DFT results

## Sn2ZnF6 (P2_1/c, no. 14)
HSE06 results
ion-clamped dielectric constant: 2.53
refraction index: 1.59
birefringence Δn: 0.030
reflectance in the transparent region below the gap: 0.052
electronic contribution to the polarizability: 13.3 Å³ per formula unit

## AuYO3 (P2_1/m, no. 11)
HSE06 results
ion-clamped dielectric constant: 5.19
refraction index: 2.28
birefringence Δn: 0.429
reflectance in the transparent region below the gap: 0.152
electronic contribution to the polarizability: 8.91 Å³ per formula unit

## TiYO3 (Cc, no. 9)
HSE06 results
ion-clamped dielectric constant: 5.10
refraction index: 2.26
birefringence Δn: 0.237
reflectance in the transparent region below the gap: 0.149
electronic contribution to the polarizability: 8.79 Å³ per formula unit
measured: TiYO3 (Pnma): electronic permittivity 4 (along a, 25 K, far-infrared ellipsometry)

## SnSrSi3O9 (P-6c2, no. 188)
r2SCAN results
ion-clamped dielectric constant: 2.71
ionic permittivity: 4.61
refraction index: 1.65
birefringence Δn: 0.010
reflectance in the transparent region below the gap: 0.060
electronic contribution to the polarizability: 16.3 Å³ per formula unit

## TaO5As (Pnma, no. 62)
r2SCAN results
remark: has imaginary modes
ion-clamped dielectric constant: 3.54
refraction index: 1.88
birefringence Δn: 0.092
reflectance in the transparent region below the gap: 0.093
electronic contribution to the polarizability: 12.1 Å³ per formula unit
frequency of the highest polar LO mode: 1082 cm⁻¹

## Ba4KSb3O (I4/mcm, no. 140)
r²SCAN and r²SCAN+rVV10 results
ion-clamped dielectric constant: 6.95
ionic permittivity: 7.77
refraction index: 2.64
birefringence Δn: 0.029
reflectance in the transparent region below the gap: 0.202
electronic contribution to the polarizability: 51.3 Å³ per formula unit

## Nd4Ni3O8 (I4/mmm)
r²SCAN+U and PBEsol+U results
ion-clamped dielectric constant: 7.18
ionic permittivity: 18.5
refraction index: 2.68
birefringence Δn: 0.559
reflectance in the transparent region below the gap: 0.208
electronic contribution to the polarizability: 31.9 Å³ per formula unit

## barium gallate (Cmc2_1, no. 36)
HSE06 results
ion-clamped dielectric constant: 3.14
refraction index: 1.77
birefringence Δn: 0.041
reflectance in the transparent region below the gap: 0.078
electronic contribution to the polarizability: 10.6 Å³ per formula unit

## ludwigite-type Ni2CrO5B
r²SCAN+U and HSE06 results
ion-clamped dielectric constant: 4.18
ionic permittivity: 4.18
refraction index: 2.04
birefringence Δn: 0.058
reflectance in the transparent region below the gap: 0.118
electronic contribution to the polarizability: 10.3 Å³ per formula unit

## bütschliite K2CaC2O6
r2SCAN results
ion-clamped dielectric constant: 2.47
ionic permittivity: 4.06
refraction index: 1.57
birefringence Δn: 0.157
reflectance in the transparent region below the gap: 0.049
electronic contribution to the polarizability: 11.8 Å³ per formula unit
measured: refractive index 1.605 (at 589 nm, in the basal plane)

## Al2La4O9 (P2_1/c, no. 14)
HSE06 results
ion-clamped dielectric constant: 3.40
refraction index: 1.84
birefringence Δn: 0.030
reflectance in the transparent region below the gap: 0.088
electronic contribution to the polarizability: 25.2 Å³ per formula unit

## SBT (Aea2, no. 41)
r2SCAN results
remark: has imaginary modes
ion-clamped dielectric constant: 5.11
refraction index: 2.26
birefringence Δn: 0.034
reflectance in the transparent region below the gap: 0.149
electronic contribution to the polarizability: 26.9 Å³ per formula unit
frequency of the highest polar LO mode: 937 cm⁻¹
measured: SrBi2Ta2O9 (Cmc21): electronic permittivity 5.3, refractive index 2.25 (film, at 1064 nm)

## AlAgGeO4 (I-4, no. 82)
r2SCAN results
ion-clamped dielectric constant: 3.05
ionic permittivity: 3.61
refraction index: 1.75
birefringence Δn: 0.001
reflectance in the transparent region below the gap: 0.074
electronic contribution to the polarizability: 9.69 Å³ per formula unit

## VBa2O4 (I4/mmm, no. 139)
HSE06 results
ion-clamped dielectric constant: 4.49
refraction index: 2.12
birefringence Δn: 0.017
reflectance in the transparent region below the gap: 0.129
electronic contribution to the polarizability: 13.6 Å³ per formula unit

## W2ZnLa2Ba2O12 (R-3, no. 148)
HSE06 results
ion-clamped dielectric constant: 4.30
refraction index: 2.07
birefringence Δn: 0.101
reflectance in the transparent region below the gap: 0.122
electronic contribution to the polarizability: 32.2 Å³ per formula unit

## ramanite-(Rb) (RbB5O6(OH)4·2H2O)
r²SCAN and r²SCAN+rVV10 results
ion-clamped dielectric constant: 2.14
ionic permittivity: 2.00
refraction index: 1.46
birefringence Δn: 0.058
reflectance in the transparent region below the gap: 0.036
electronic contribution to the polarizability: 18.3 Å³ per formula unit

## In3SeF7 (P3m1)
HSE06 results
ion-clamped dielectric constant: 2.32
refraction index: 1.52
birefringence Δn: 0.086
reflectance in the transparent region below the gap: 0.043
electronic contribution to the polarizability: 16.6 Å³ per formula unit

## La2Cu2O5 (Pbam)
PBEsol+U results
ion-clamped dielectric constant: 7.63
ionic permittivity: 20.2
refraction index: 2.76
birefringence Δn: 0.561
reflectance in the transparent region below the gap: 0.219
electronic contribution to the polarizability: 18.1 Å³ per formula unit

## cuprous phosphate (P-43m, no. 215)
HSE06 results
ion-clamped dielectric constant: 3.79
refraction index: 1.95
birefringence Δn: 0.000
reflectance in the transparent region below the gap: 0.103
electronic contribution to the polarizability: 10.3 Å³ per formula unit

## SnSr2Te2S2 (P2_1/m, no. 11)
r²SCAN and r²SCAN+rVV10 results
remark: has imaginary modes
ion-clamped dielectric constant: 6.93
refraction index: 2.63
birefringence Δn: 0.517
reflectance in the transparent region below the gap: 0.202
electronic contribution to the polarizability: 33.5 Å³ per formula unit
frequency of the highest polar LO mode: 361 cm⁻¹

## SrHfGe2O7 (C2)
r2SCAN results
ion-clamped dielectric constant: 3.37
ionic permittivity: 8.77
refraction index: 1.84
birefringence Δn: 0.045
reflectance in the transparent region below the gap: 0.087
electronic contribution to the polarizability: 16.0 Å³ per formula unit

## Ba5OS4 (I4, no. 79)
r²SCAN and r²SCAN+rVV10 results
ion-clamped dielectric constant: 4.37
ionic permittivity: 16.0
refraction index: 2.09
birefringence Δn: 0.006
reflectance in the transparent region below the gap: 0.124
electronic contribution to the polarizability: 38.5 Å³ per formula unit

## θ-aluminium oxide (C2/m, no. 12)
HSE06 results
ion-clamped dielectric constant: 2.94
refraction index: 1.71
birefringence Δn: 0.012
reflectance in the transparent region below the gap: 0.069
electronic contribution to the polarizability: 4.39 Å³ per formula unit
measured: Al2O3 (phase not stated): electronic permittivity 3.1, size of the birefringence 0.008; Al2O3 (sapphire, R-3c): refractive index 1.762 (mean index)

## CuBiSrS3 (Cmcm, no. 63)
r2SCAN results
ion-clamped dielectric constant: 8.01
ionic permittivity: 35.9
refraction index: 2.83
birefringence Δn: 0.480
reflectance in the transparent region below the gap: 0.228
electronic contribution to the polarizability: 22.8 Å³ per formula unit